DFT results

formula  symmetry  case  functional  remark  result  lab value
KLaHfZrO6  I-4  -  DFT-PBE  -  volume per atom 14.0 Å^3/atom  -
ordered Sr0.5Ca1.5ZnN2  Amm2  +1.5% biaxial strain in the (001) plane, other dimensions held  DFT (LDA)  -  calculated smallest direct gap 0.798 eV  -
ordered Ga0.5Al0.5Sb0.75As0.25  R3m  +0.5% biaxial strain in the (11-20) plane  HSE06@PBE  -  calculated band gap 0.84 eV  -
ThPb  R-3m  -  r²SCAN+SOC  doubtful: it includes the strain energy of another functional's geometry  enthalpy of formation -0.28 eV atom⁻¹  -
ordered Na0.25Rb0.75H  Pmmm  Pmmm order  DFT (r2SCAN)  -  a-axis lattice constant 3.985 Å; cell parameter along the b axis 5.814 Å; length of lattice vector c 8.225 Å; theoretical density 2.470 g/cm^3; ⟨dNN⟩ 2.771 Å  -
Pd6SiGe2  P3  +2.4% biaxial strain in the (0001) plane  DFT-PBE  -  volume per atom 15.2 Å^3/atom  -
BaPbZr2O6  Pmm2  -  DFT-PBEsol  -  ε(0) 75.2  -
PtSTe  P2/m  Pm order with 67% unlike pairs  WC  doubtful: it includes the strain energy of another functional's geometry  energy relative to the P21/m ordering -20.11 meV atom⁻¹  -
D022 TiAl3  I4/mmm  -  EAM (force field)  doubtful: it relaxed to a cell whose proportions differ from the given one's by over 8%; without LO-TO splitting  top zone-centre optical mode 286 1/cm  -
ferroelectric LiTaO3  R3c  +2% uniaxial strain along [11-20]  DFT-PBEsol  -  effective mass of electrons 0.82 m_e  -
Co2HfSiGe  Pbcm  -  DFT-PBE  -  a-axis lattice constant 7.471 Å; cell parameter along the b axis 6.987 Å; length of lattice vector c 5.196 Å  -
ZrN  P6_3/mmc  +2.25% shear strain between [11-20] and [0001]  DFT (LDA)  -  mean density of states in a window of roughly ±0.2 eV centred on EF 0.272 states/eV per atom; strain energy Es 2.393 meV atom⁻¹; shear stress τ 3.010 GPa  -
RuCoNi2Si8  P4mm  -  DFT (LDA)  doubtful: it includes the strain energy of another functional's geometry  enthalpy of formation -0.48 eV atom⁻¹  -
bcc Au  -  -  EAM (force field)  -  volume per atom 17.3 Å^3/atom  Au (Fm-3m): volume 16.96 Å³/atom (diffraction)
CrBr2  C2/m  at 3 GPa  DFT-PBE  not the ground state  largest atomic spin magnetic moment 3.674 μB  -
ZrNi5  F-43m  -  DFT (LDA)  -  enthalpy of formation -0.36 eV atom⁻¹  formation enthalpy -210 kJ/mol
TaNbCN  P3m1  +1.2% uniaxial strain along [0001]  DFT-PBEsol  -  calculated band gap 0.00 eV  -
ZnSnAs2  R3m  -  SevenNet-l3i5 (machine-learned potential)  -  Debye temperature derived from elastic moduli 202.4 K  ZnSnAs2 (chalcopyrite, I-42d): Debye temperature 271 K
ordered Sn0.125Si0.375Ge0.5  Amm2  -3% biaxial strain in the (001) plane  GFN1-xTB (tight binding)  -  volume per atom 23.4 Å^3/atom  -
InAu2As2P  P3m1  -  DFT-PBEsol  -  volume per atom 23.9 Å^3/atom  -
CuPt-ordered Ga2PAs  R3m  -  GW (G₀W₀@PBEsol)  -  calculated smallest direct gap 1.786 eV  GaP0.5As0.5 (alloy, F-43m): smallest direct gap 2.04 eV (polycrystal, 1e+17 carriers per cm³, 300 K, electroreflectance)
GeSiN2O  Cm  -1% biaxial strain in the (001) plane  GLLB-SC  doubtful  orientationally averaged effective hole mass (harmonic average) 4.298 m_e  -
MnH2O2  P-3m1  on the lattice of MgH2O2  rev-vdW-DF2  -  effective mass of electrons 0.40 m_e  -
Cr3Hf2ZrN6  Amm2  at 8 GPa  DFT-PBEsol  -  calculated band gap 0.00 eV  -